[HSE06] GeS2 [P41212]: volume = 24 Å³/atom; vs lab value: GeS2 (I-42d): volume = 22.88 Å³/atom (diffraction)
[TM] tetragonal gallium tin telluride Ga2SnTe [I-42d]: volume = 29 Å³/atom
[HSE06] tetragonal Al2AsP [P-4m2]: volume = 22 Å³/atom
[LDA] InGa4P3As2 [R3m]: volume = 22 Å³/atom